{"compound": "tetragonal In₃Na", "space_group": "I4/mmm", "method": "OFR2", "computed energy band gap [eV]": 0.00}
{"compound": "rhombohedral AuCrO₂", "space_group": "R3̄m", "system": "keeping the AuNiO₂ lattice", "method": "DFT-HSE06", "computed energy band gap [eV]": 2.18}
{"compound": "CoNi3", "space_group": "R-3m", "system": "+1.6% biaxial strain in the (0001) plane", "method": "DFT-PBEsol", "computed energy band gap [eV]": 0.00}
{"compound": "CuH4WNS4", "space_group": "I-4", "method": "HSE06+D3(BJ)", "computed energy band gap [eV]": 2.42}
{"compound": "BaIr2Sb2", "space_group": "I4/mmm", "method": "TM", "computed energy band gap [eV]": 0.00}
{"compound": "hexagonal Ag₄Al₂HfTi", "space_group": "P6̄m2", "method": "BLYP", "computed energy band gap [eV]": 0.00}
{"compound": "Ca6Se3O2", "space_group": "C2/m", "system": "+0.5% biaxial strain in the (001) plane", "method": "evGW@r²SCAN", "computed energy band gap [eV]": 1.70}
{"compound": "γ′-trinickel aluminide", "system": "uniaxially strained by +2% along [001], zero transverse strain", "measured": "unstrained Ni3Al (Cu3Au type, Pm-3m): band gap = 0 eV (a metal, no gap)", "method": "DFT-HSE06", "computed energy band gap [eV]": 0.00}
{"compound": "YRhPt", "space_group": "Imma", "system": "on the lattice of LaRhPt", "method": "HSE12s", "computed energy band gap [eV]": 0.00}
{"compound": "tetragonal PdSi₅V₄", "space_group": "P4/mmm", "method": "DFT (LDA)", "computed energy band gap [eV]": 0.00}
{"compound": "trigonal calcium nitride (Ca₃N₂)", "space_group": "P3̄m1", "measured": "Ca3N2 (α, anti-bixbyite, Ia-3): band gap = 1.55 eV", "method": "DFT-HSE06", "computed energy band gap [eV]": 2.81}
{"compound": "tetragonal Ba₂IrNZn", "space_group": "P4/mmm", "method": "HISS+SOC", "computed energy band gap [eV]": 0.00}
{"compound": "wurtzite-derived magnesium germanium nitride", "measured": "MgGeN2 (Pna21): band gap = 4.28 eV (film, optical transmittance)", "method": "DFT-r2SCAN", "computed energy band gap [eV]": 3.35}
{"compound": "In4N2S2Se", "space_group": "C2/m", "method": "DFT-PBEsol", "remark": "doubtful: the gap is so narrow that the bands may be crossed or inverted", "computed energy band gap [eV]": 0.06}
{"compound": "PbZrO3", "space_group": "R-3c", "system": "on the lattice of BaZrO3", "method": "DD-r²SCANH", "computed energy band gap [eV]": 4.31}
{"compound": "MgTa2S6", "space_group": "C2/m", "method": "B1WC", "computed energy band gap [eV]": 2.42}